DFT results

crystal  symmetry  theory  remark  result  experiment
TiIrGe  P63/mmc  PBE  -  density 11.47 g/cm3; cohesive energy (E_coh) 6.11 eV atom⁻¹; DOS at the Fermi level 0.56 per eV per atom  -
Be₂OsScB₂  Cmmm, orthorhombic  r2SCAN  -  density 7.33 g/cm3; energy above the lowest-energy combination of other phases 253 meV/atom; cohesive energy (E_coh) 5.71 eV atom⁻¹; DOS at the Fermi level 0.31 per eV per atom  -
Fe2TiO5  C2/c  HSE06  -  calculated E_g^dir 3.46 eV  Fe2TiO5 (alloy, Cmcm): smallest direct gap 2.16 eV (diffuse reflectance)
HoNaRb₂F₆  I4/m, tetragonal  HSE06  4f moments left out  magnetization M 0.0 μB per atom  -